Cs2SnH6 [P-3m1, no. 164] was studied in DFT-HSE06, where its volume per atom equals 18.6 Å³/atom. Si2CN4 [Aea2, no. 41] (-1% biaxial strain in the (001) plane) was studied in r2SCAN+D4, where its volume per atom equals 12.8 Å³/atom. Within DFT-r2SCAN, InGa3N2As2 [R3m, no. 160] is found to have a volume per atom of 17.9 Å³/atom. Within DFT-HSE06, Ba2SrSb2AsP3 [Cm, no. 8] is found to have a volume per atom of 29.2 Å³/atom. Within SOGGA, Ba2AsI [R-3m, no. 166] is found to have a volume per atom of 39.7 Å³/atom. MgSe (magnesium selenide) [Pmmn, no. 59] was studied in PET-OMat-S (machine-learned potential), where its volume per atom equals 29.1 Å³/atom. Within HISS, LiPdAl2 [Fm-3m, no. 225] is found to have a volume per atom of 13.8 Å³/atom. As measured, it has a volume of 13.81 Å³/atom (diffraction). Within DFT-r2SCAN, RbAgAlF6 [C2, no. 5] is found to have a volume per atom of 17.0 Å³/atom.